optB86b-vdW gives aluminium bromide (P2₁/c, No. 14) a cell volume per atom of 32 Å³/atom. As measured, it has a volume of 33.86 Å³/atom (diffraction).
hybrid DFT (HSE06) gives dioptase (CuSiO₃·H₂O) a theoretical energy band gap of 4.3 eV. Experiment gives it a band gap of 3.8 eV (rhombohedral dioptase, hexahydrate, powder, 300 K, UV-VIS reflectance).
rVV10 predicts that cubic indium(III) phosphide (F4̄3m, No. 216) has an isotropic shear modulus of 29.5 GPa, an isotropic Young's modulus of 75.9 GPa, an isotropic Poisson's ratio of 0.285, a C11 of 84.4 GPa, a C12 of 46.0 GPa and a C13 of 46.0 GPa. Experimentally, InP (F-43m) has a shear modulus of 33 GPa, a Young's modulus of 89 GPa, a Poisson's ratio of 0.292 (isotropic average of measured elastic constants), a C11 of 101.1 GPa (298 K) and a C12 of 57.6 GPa (single crystal, 298 K).
optB88-vdW gives zirconium tungstate (P2₁3, No. 198) an isotropic shear modulus of 29.7 GPa, an isotropic Young's modulus of 80.7 GPa, an isotropic Poisson's ratio of 0.356, a C11 of 145 GPa, a C12 of 67.9 GPa and a C13 of 67.9 GPa. Measurements on it find a C11 of 128.4 GPa (alpha, cubic, 300 K, resonant ultrasound) and a C12 of 75.5 GPa (0 K, resonant ultrasound).